First-principles data

Hf$_{3}$Rh$_{3}$Si$_{2}$Ge (P3), Ga substitutional on Si (Ga$_\text{Si}$) (next to 3 Hf and 6 Rh), 1 in every 6 substituted | r2SCAN+rVV10 | density of states within about 0.4 eV of the Fermi level 0.508 states/eV per atom
low cristobalite (SiO$_{2}$), (001) surface plane, film 5.3 angstroms in thickness | PBE0@PBE | calculated smallest direct gap 6.019 eV; vs observed: bulk SiO2 (P42/mnm): optical gap = 8.75 eV (single crystal, 290 K, optical absorption threshold)